HSE06 predicts that SnSi$_{5}$C$_{6}$ [P3m1] has a calculated smallest direct gap of 3.505 eV.
r²SCAN predicts that CoRb$_{4}$O$_{3}$ [P-1] has a largest local magnetic moment (spin contribution) of 2.480 Bohr magnetons.
LDA gives ScAgSTe [P1] (remark: doubtful: it includes the strain energy of another functional's geometry) a formation energy of -0.8 eV atom⁻¹.
PBEsol predicts that hexagonal SnTi$_{3}$ (under 9 GPa) has a volume change of -6.071 %.
PBEsol predicts that Co$_{6}$NbTa [P-6m2] (+2.4% [1-100] uniaxial strain) has a cell parameter a of 5.180 Å, a lattice parameter c of 4.072 Å, a density of 11.19 g/cm3, a mean nearest-neighbor separation of 2.447 Å, a shortest Nb nearest-neighbour distance of 2.532 Å and a d$_{max}$ from Nb to its first coordination shell of 2.595 Å.
HSE06 predicts that TiHfBiNaO$_{6}$ [F-43m] has a calculated energy gap of 2.4 eV.
optB88-vdW gives RbLiTa2O6 [Pmm2] (-1% uniaxial strain along [100]) a mean atomic volume of 13 Å3/atom.
PBE predicts that PbNiRhMn [F-43m] has a magnetization M of 1.1 μB per atom.
rSCAN gives hexagonal Li3Sb [P63/mmc] an average electron effective mass of 0.29 m_0.
rev-vdW-DF2 predicts that 2H-WSe$_{2}$ ((0001)-plane biaxial strain: +1%) has a calculated smallest direct gap of 1.395 eV. Experiment gives unstrained WSe2 (2H, P63/mmc) a smallest direct gap of 1.71 eV (77 K, A exciton transition energy, exciton binding not added).
PBE gives AlGa$_{3}$PSb$_{3}$ [P3m1] (same cell size and shape as Ga$_{3}$AlAsSb$_{3}$) a mean nearest-neighbor separation of 2.597 Å and a mean P-site bond distance (CN = 4) of 2.542 Å.
LDA (VWN) predicts that Cs$_{2}$Ge$_{2}$Cl$_{3}$Br$_{3}$ [Cm] has a calculated smallest direct gap of 0.307 eV.
revPBE gives MnNb [R-3m] an electronic density of states near the Fermi level (within about 0.2 eV) of 0.984 states/eV per atom and an average Fermi velocity of 4.499 10⁵ m/s.
PBE gives RePdAgIn [F-43m] a formation energy of 0.5 eV atom⁻¹.
MACE-MPA-0 (machine-learned potential) predicts that Ru$_{2}$GeSi [Pmn2$_{1}$] has a mean atomic volume of 14 Å3/atom.
r²SCAN+rVV10 gives GeS [Pnma] (same cell size and shape as GeSe) a calculated energy gap of 1.6 eV. Experimentally, unstrained GeS (orthorhombic layered alpha-GeS, Pnma) has a band gap of 1.56 eV (300 K, optical absorption).
BLYP gives a nanosheet of W$_{3}$S$_{5}$Se an average electron effective mass of 0.33 m_0.
r²SCAN predicts that Ti$_{4}$LaBa$_{2}$NaO$_{12}$ [P-42m] (same cell size and shape as NaPb$_{2}$LaTi$_{4}$O$_{12}$) (remark: doubtful) has an average electron effective mass of 0.63 m_0.
PBE gives Al$_{4}$ZnCdO$_{8}$ [F-43m] (+4.5% [110] uniaxial strain) (remark: doubtful) a reciprocal of the direction-averaged inverse hole effective mass of 0.885 m_0.
LDA gives V$_{3}$Al$_{3}$N$_{8}$ [P-6] a cell parameter a of 7.953 Å, a lattice parameter c of 3.087 Å, a density of 3.397 g/cm3 and a mean nearest-neighbor separation of 1.758 Å.
MACE-MPA-0 (machine-learned potential) gives CsBa2PI2 [P-6m2] (+1.12% shear strain between [0001] and [11-20]) a strain energy of 0.115 meV/atom and a shear component of the stress tensor of 0.085 GPa.
GLLB-SC predicts that spinel Y2CdS4 [Fd-3m] (+3% biaxial strain in the (001) plane) has a calculated smallest direct gap of 2.484 eV.
PBEsol gives hexagonal-diamond Ge [P6$_{3}$/mmc] ((0001)-plane biaxial strain: -2.4%) a lowest Γ-point phonon frequency excluding acoustic modes (imaginary reported as negative) of 49.96 cm⁻¹.
HSEsol predicts that SnAl$_{2}$SrO$_{6}$ [Imm2] has a calculated smallest direct gap of 2.708 eV.